PET-MAD-S 1.6 (machine-learned potential) gives wurtzite GaAs in P6_3mc, No. 186 (uniaxially strained by -2.25% along [11-20]) (remark: without LO-TO splitting) a top zone-centre optical mode of 267 1/cm. Experiment gives GaAs (P63mc) a highest zone-centre phonon of 267 cm⁻¹ (nanostructure, Raman scattering at room temperature). DFT-LDA predicts that a 2D sheet of HfSSe (ε_biax = -0.5% in plane) (remark: without LO-TO splitting) has a top zone-centre optical mode of 318 1/cm. Stillinger-Weber (force field) predicts that a sheet of WS2 (+1% biaxial strain in its plane) (remark: without LO-TO splitting) has a top zone-centre optical mode of 487 1/cm. GGA-PBEsol predicts that InLiO in P4/mmm (at 10 GPa) (remark: doubtful; without LO-TO splitting) has a top zone-centre optical mode of 416 1/cm. CHGNet 0.3.0+D3(BJ) (machine-learned potential) predicts that CdHgS2 in P-4m2, No. 115 (strained +6.75% in shear between [110] and [001]) (remark: without LO-TO splitting) has a top zone-centre optical mode of 272 1/cm. GGA-PBEsol predicts that LiCdPtSn in F-43m (remark: without LO-TO splitting) has a top zone-centre optical mode of 301 1/cm. GGA-PBE predicts that HgZnSTe in R3m (at 4 GPa) (remark: without LO-TO splitting) has a top zone-centre optical mode of 305 1/cm. GGA-PBE gives MgZn3O4 in I-42m, No. 121 (-1.5% (001) biaxial strain) (remark: without LO-TO splitting) a top zone-centre optical mode of 530 1/cm. SevenNet-l3i5 (machine-learned potential) gives Al3PAsSb in P3m1 (remark: without LO-TO splitting) a top zone-centre optical mode of 389 1/cm. GFN1-xTB (tight binding) predicts that SnSi5 in I-4m2, No. 119 (using the GeSi5 cell parameters) (remark: without LO-TO splitting) has a top zone-centre optical mode of 498 1/cm. GFN1-xTB (tight binding) gives C in R-3m (+2% biaxial strain in the (0001) plane, other dimensions held) (remark: without LO-TO splitting) a top zone-centre optical mode of 1381 1/cm. Experiment gives unstrained C (diamond, Fd-3m) a highest zone-centre phonon of 1332 cm⁻¹ (single crystal, T2g, Raman). GGA-PBEsol gives NbTaAl6 in Cmmm, No. 65 (remark: without LO-TO splitting) a top zone-centre optical mode of 397 1/cm. DFT-LDA gives InGaAs2 in P3m1, No. 156 (remark: without LO-TO splitting) a top zone-centre optical mode of 255 1/cm. SevenNet-l3i5+D3(BJ) (machine-learned potential) gives InLiH2F2 in R3m (remark: without LO-TO splitting) a top zone-centre optical mode of 1865 1/cm. MACE-MPA-0 (machine-learned potential) gives BaGaSnH in P3m1, No. 156 (using the SrGaSnH cell parameters) (remark: without LO-TO splitting) a top zone-centre optical mode of 1144 1/cm. GGA-PBE gives Mg2SnSiN4 in I-4, No. 82 (uniaxially strained by -1.6% along [001]) (remark: without LO-TO splitting) a top zone-centre optical mode of 752 1/cm.